vdW-DF2 gives orthorhombic FeNiSe$_2$ (Pnnm, #58) (remark: doubtful: it includes the strain energy of another functional's geometry) a formation energy of 0.19 eV/atom. optB88-vdW predicts that rubidium tetrachloroaurate (P21/c) (on the lattice of KAuCl4) (remark: doubtful) has a hole mass (harmonic mean over directions) of 2.699 m_e. r²SCAN predicts that Li2CdGeSe2Te2 (Fmm2) has a volume of 27.7 Å³/atom. GGA-PBEsol gives hexagonal V$_5$Ge$_3$ (P6$_3$/mcm, #193) (-1.5% (0001) biaxial strain) a density of states within about 0.4 eV of the Fermi level of 0.943 states/eV per atom, a spin polarisation near the Fermi level of -0.68 %, a largest spin moment on one atom of 0.252 μB, an energy relative to the unstrained cell of 8.764 meV/atom and a mean in-plane stress, positive in tension of -7.067 GPa. MACE-MPA-0 (machine-learned potential) gives rhombohedral WMoSi$_3$C$_5$ (R3m, #160) (-1.5% (0001) biaxial strain) a volume of 11.2 Å³/atom. r²SCAN+D3(BJ) gives monoclinic InSe (C2/m, #12) (under uniaxial strain of +1% in the [100] direction) (remark: doubtful: it relaxed to a cell whose proportions differ from the given one's by over 8%) an energy relative to the unstrained cell of 0.615 meV/atom and a uniaxial stress, positive in tension of 0.742 GPa. DFT-LDA gives Ge2SeTe (Cm) (+3% biaxial strain in the (001) plane) (remark: doubtful: the gap is so narrow that the bands may be crossed or inverted) a calculated smallest direct gap of 0.406 eV. r²SCAN+rVV10 gives GeAs2Te4 (R-3m) (+1% biaxial strain in the (0001) plane, other dimensions held) an energy relative to the unstrained cell of 1.974 meV/atom and a mean in-plane stress, positive in tension of 1.142 GPa. MVS predicts that orthorhombic IF$_5$ (Cmc2$_1$, #36) has a calculated smallest direct gap of 6.076 eV. SevenNet-0 (machine-learned potential) predicts that rhombohedral SbGaCl$_6$ (R$\bar{3}$, #148) has a bulk modulus of 16 GPa. GGA-PBEsol gives rock-salt ScSb (Fm$\bar{3}$m, #225) a density of 5.666 g/cm³, a mean distance to the nearest neighbour of 2.902 Å, a lattice constant a of 5.803 Å and a mean distance from the Sc site to its 6 nearest neighbours of 2.902 Å. In the lab, ScSb (Fm-3m) shows a = 5.859 Å (diffraction). r²SCAN gives trigonal SrTlO$_6$I (P312, #149) (under uniaxial strain of -2% in the [1$\bar{1}$00] direction) a calculated smallest direct gap of 2.275 eV. HSE predicts that Hf3SnO8 (P-4m2) has a calculated smallest direct gap of 4.287 eV. HSE06+D3(BJ) gives monoclinic IrSnSe$_4$ (P2/m, #10) a density of states within about 0.2 eV of the Fermi level of 0.254 states/eV per atom. rVV10 predicts that Ge2H8N2 (P21/c) (remark: doubtful) has a hole mass (harmonic mean over directions) of 3.002 m_e. rVV10 gives HgSnSeTe (R3m) (remark: doubtful) an energy relative to the Amm2 structure of -83.16 meV/atom. r²SCAN+rVV10 predicts that tetragonal TaMoCo$_5$Pt (P4/mmm, #123) has a formation energy of -0.06 eV/atom. WC predicts that cubic BaBiN$_3$ (Pm$\bar{3}$m, #221) has a formation energy of 0.79 eV/atom. PBEsol+D3(BJ) gives Na3BrI2 (Cc) (P1 order with 56% unlike pairs) (remark: doubtful: it includes the strain energy of another functional's geometry) a formation energy of -1.62 eV/atom. SevenNet-0 (machine-learned potential) gives monoclinic CoPdPt$_6$Ge$_4$ (Pm, #6) (remark: doubtful: it relaxed to a cell whose proportions differ from the given one's by over 8%) a formation energy of -0.38 eV/atom. r²SCAN predicts that tetragonal TiCoAgAl (I$\bar{4}$m2, #119) has a lattice constant a of 3.922 Å, a lattice constant c of 7.447 Å, a density of 7.006 g/cm³ and a mean distance to the nearest neighbour of 2.704 Å. HSE predicts that orthorhombic SnGe$_3$Se$_3$Te (Amm2, #38) (-1% (100) biaxial strain) has a calculated band gap of 0.44 eV. TPSS gives MnCr2SnO6 (R3) a largest spin moment on one atom of 4.348 μB. vdW-DF-C09 predicts that Cd4Mg3ZnS2Te6 (Cm) (+1.5% shear strain between [010] and [100]) has an electron effective mass of 0.12 m_e. r²SCAN gives Ta2Nb2C5 (Cm) (+2.4% biaxial strain in the (001) plane, other dimensions held) a mean distance to the nearest neighbour of 2.161 Å, a shortest distance from C to its first shell of neighbours of 2.142 Å and a longest distance from C to its first shell of neighbours of 2.408 Å. SevenNet-0 (machine-learned potential) gives tetragonal DyGaH$_4$F$_2$ (I4/mmm, #139) (remark: without LO-TO splitting) a highest zone-center phonon of 2196 cm-1. GGA-PBEsol gives MnNi5P (P4/mmm) a formation energy of -0.32 eV/atom. HSE predicts that rhombohedral LiSc$_2$BiO$_6$ (R3, #146) (-2.25% (0001) biaxial strain, out-of-plane dimension fixed) has a mean distance to the nearest neighbour of 2.027 Å, a shortest distance from Li to its first shell of neighbours of 2.030 Å and a longest distance from Li to its first shell of neighbours of 2.030 Å. SCAN gives tetragonal SiGe (P$\bar{4}$m2, #115) a calculated band gap of 0.58 eV. Measurements on Si0.5Ge0.5 (alloy, amorphous) find an optical gap of 1.43 eV (film, hydrogenated a-Si,Ge:H, about 50 at.% Ge, magnetron sputtered, Tauc plot). optB86b-vdW predicts that tetragonal Mo$_4$Ru$_2$NiAl$_9$ (P4mm, #99) has a density of states within about 0.4 eV of the Fermi level of 0.527 states/eV per atom. SevenNet-0 (machine-learned potential) predicts that Sr2Bi2O7 (C2/m) has a shear modulus (Hill average) of 12.96 GPa, a Young's modulus (Hill average) of 36.07 GPa, a Poisson's ratio (Hill average) of 0.392, a longitudinal speed of sound in a polycrystal of 3.724 km/s, a transverse speed of sound in a polycrystal of 1.572 km/s and an elastic Debye temperature of 194.0 K. rVV10 gives triclinic C$_6$H$_4$ClN$_3$ (P$\bar{1}$, #2) (external pressure of 0.5 GPa) a calculated smallest direct gap of 2.680 eV.